DFT results

Q: What does r2SCAN meta-GGA give for Pd₄Au₃Ag₂Sn₃ (P3̄m1) (under biaxial strain of -2.4% in the (112̄0) plane)?
A: The lattice constant a is 4.582 Å, the lattice constant c is 11.15 Å, the density is 12.68 g/cm³, the mean distance to the nearest neighbour is 2.718 Å, the shortest distance from Ag to its first shell of neighbours is 2.752 Å and the longest distance from Ag to its first shell of neighbours is 3.354 Å.

Q: What does PBE+U give for Rb₃CoF₅ (P4/mbm)?
A: The lattice constant a is 7.559 Å and the lattice constant c is 6.512 Å.

Q: What does DFT (PBEsol) give for InScO₃ (C2/m) (under 2.5 GPa)?
A: The lattice constant a is 11.88 Å, the lattice constant b is 3.198 Å, the lattice constant c is 6.785 Å, the density is 5.564 g/cm³, the mean distance to the nearest neighbour is 2.041 Å and the shortest distance from O to its first shell of neighbours is 1.977 Å.

Q: What does DFT (PBEsol) give for wurtzite InAs (P6₃mc)?
A: The lattice constant a is 4.297 Å, the lattice constant c is 7.061 Å, the density is 5.580 g/cm³ and the mean distance to the nearest neighbour is 2.635 Å.
Experimentally, it has a = 4.274 Å (wurtzite). Experimentally, InAs (F-43m) has a density of 5.5 g/cm³ (solid at its melting point).

Task: estimate the DFT (PBEsol) result for TiTaSiGe (Pmm2).
Answer: lattice constant a 3.516 Å, lattice constant b 7.612 Å, lattice constant c 4.632 Å, density 8.826 g/cm³, mean distance to the nearest neighbour 2.582 Å and shortest distance from Ta to its first shell of neighbours 2.564 Å

Task: estimate the r2SCAN+D3(BJ) result for W₂Nb₂Se₇Te (Pm) (under biaxial strain of -1.5% in the (001) plane).
Answer: lattice constant a 5.815 Å, lattice constant b 3.357 Å, lattice constant c 13.12 Å, density 8.001 g/cm³, mean distance to the nearest neighbour 2.551 Å and shortest distance from W to its first shell of neighbours 2.517 Å

Task: estimate the DFT (PBE) result for Y3V8MnGe10 (Cm).
Answer: lattice constant a 18.70 Å, lattice constant b 5.234 Å, lattice constant c 7.966 Å and β of the conventional cell 115.0 °

Q: What does DFT (PBE) give for Ba₂CaTi₃O₉ (P4/mmm)?
A: The lattice constant a is 3.981 Å, the lattice constant c is 11.93 Å, the density is 5.287 g/cm³, the mean distance to the nearest neighbour is 2.136 Å, the shortest distance from Ba to its first shell of neighbours is 2.815 Å and the longest distance from Ba to its first shell of neighbours is 2.876 Å.

Task: estimate the PBE+D3(BJ) result for Sr₃Fe₂O₅Br₂ (I4/mmm) (remark: not the ground state).
Answer: lattice constant a 3.917 Å, lattice constant c 25.61 Å, density 5.193 g/cm³, mean distance to the nearest neighbour 2.303 Å, shortest distance from Sr to its first shell of neighbours 2.531 Å and longest distance from Sr to its first shell of neighbours 2.866 Å
Experimentally, it has a = 3.955, c = 25.415 Å (diffraction).

Task: estimate the DFT (PBEsol) result for HfZrCN (R3m) (+1.5% biaxial strain in the (0001) plane).
Answer: lattice constant a 3.290 Å, lattice constant c 15.74 Å, density 9.988 g/cm³, mean distance to the nearest neighbour 2.298 Å, shortest distance from Hf to its first shell of neighbours 2.289 Å and longest distance from Hf to its first shell of neighbours 2.297 Å

Task: estimate the DFT (PBEsol) result for half-Heusler LiInSn (F4̄3m).
Answer: lattice constant a 6.681 Å, density 5.357 g/cm³ and mean distance to the nearest neighbour 2.893 Å
In the lab, it shows a = 6.676 Å (MgAgAs type).

Task: estimate the PBE+U result for CaV₂O₅ (Pmmn).
Answer: lattice constant a 3.607 Å, lattice constant b 11.57 Å and lattice constant c 5.068 Å
As measured, it has a = 3.6 Å (X-ray diffraction, on the paper's own axes).

Task: estimate the DFT (PBE) result for CrTaO₄ (Cmmm) (under biaxial strain of -3% in the (001) plane).
Answer: lattice constant a 6.324 Å, lattice constant b 6.441 Å, lattice constant c 3.134 Å, density 7.725 g/cm³, mean distance to the nearest neighbour 1.954 Å and shortest distance from Ta to its first shell of neighbours 1.948 Å

Q: What does PBE+D3(BJ) give for As₂S₃ (P1̄) (uniaxial [100] strain of -1.5%)?
A: The lattice constant a is 5.721 Å, the lattice constant b is 8.621 Å, the lattice constant c is 9.975 Å, the density is 3.473 g/cm³, the mean distance to the nearest neighbour is 2.281 Å and the shortest distance from S to its first shell of neighbours is 2.272 Å.
As measured, As2S3 (P-1) has a = 5.758, b = 8.717, c = 10.268 Å (single crystal, single-crystal X-ray diffraction, on the paper's own axes). As measured, unstrained As2S3 (orpiment, P21/c) has a density of 3.5 g/cm³ (specific gravity of mineral).

Task: estimate the r2SCAN meta-GGA result for TaTiW2 (Pmmm).
Answer: lattice constant a 3.188 Å, lattice constant b 4.510 Å, lattice constant c 4.577 Å, density 15.05 g/cm³ and mean distance to the nearest neighbour 2.762 Å

Task: estimate the DFT (PBE) result for Ga₂AlAs₃ (Imm2) (uniaxial [010] strain of +1.6%).
Answer: lattice constant a 4.065 Å, lattice constant b 12.38 Å, lattice constant c 5.696 Å, density 4.533 g/cm³, mean distance to the nearest neighbour 2.488 Å and shortest distance from Ga to its first shell of neighbours 2.491 Å